Computed values

VIr [P4/mmm], on the lattice of VCu by r2SCAN => bulk modulus B0 463 GPa
P [No. 10] by vdW-DF => bulk modulus B0 25 GPa [measured: P (A17 orthorhombic, Cmce): bulk modulus 29.8 GPa (300 K, high-pressure powder XRD in diamond anvil cell)]
VRuCoIn [No. 99] by PBEsol => bulk modulus B0 193 GPa
Sc3Ir2Hg3 [No. 189], keeping the Sc3Ir2Ag3 lattice by MACE-MPA-0 (machine-learned potential) => bulk modulus B0 116 GPa
SnTe2 [Fd-3m] by SevenNet-l3i5 (machine-learned potential) => bulk modulus B0 17 GPa
Mo3Ru2Cu3 [R32] by HSE06 => bulk modulus B0 220 GPa
Mg2AgAlTe4 [No. 121] by PET-OMAD-S (machine-learned potential) => bulk modulus B0 40 GPa
Nb4Mn [I4/m] by HSE06 => bulk modulus B0 194 GPa
KNiO6I [No. 149] by r2SCAN => bulk modulus B0 64 GPa
Ni2Au3CuSn6 [No. 162] by MACE-MPA-0 (machine-learned potential) => bulk modulus B0 82 GPa
La2SiO2 [No. 139] by PBEsol => bulk modulus B0 59 GPa
WPdSi [No. 62] by MACE-MPA-0 (machine-learned potential) (remark: doubtful: it relaxed to a cell whose proportions differ from the given one's by over 8%) => bulk modulus B0 254 GPa
Sc8ZrN6 [No. 148] by MACE-MPA-0 (machine-learned potential) => bulk modulus B0 123 GPa
In3P2As [No. 115], P-4m2-ordered, unlike-pair fraction 44% by GFN1-xTB (tight binding) => bulk modulus B0 63 GPa
C4Cl3CoO4Pb [R3] by rVV10 => bulk modulus B0 11 GPa
BaRu2SbP [No. 107] by r2SCAN => bulk modulus B0 78 GPa
La6Bi3PS2 [No. 12] by PET-MAD-S 1.6 (machine-learned potential) => bulk modulus B0 54 GPa
ScPd5As [P4/mmm] by HSE06 => bulk modulus B0 158 GPa
AuLiS [No. 63] by PBEsol => bulk modulus B0 27 GPa
HfPt3 [Pm-3m], on the lattice of CrPt3 by rev-vdW-DF2 => bulk modulus B0 378 GPa
Ag3SnTe4 [No. 31] by SevenNet-l3i5 (machine-learned potential) => bulk modulus B0 36 GPa
MgPt5Al2 [No. 139] by EAM (force field) (remark: doubtful: it relaxed to a cell whose proportions differ from the given one's by over 8%) => bulk modulus B0 212 GPa
BaAu2Si [No. 194] by PBEsol => bulk modulus B0 67 GPa
MnZn3Te2Se2 [No. 35] by PBEsol (remark: not the ground state) => bulk modulus B0 32 GPa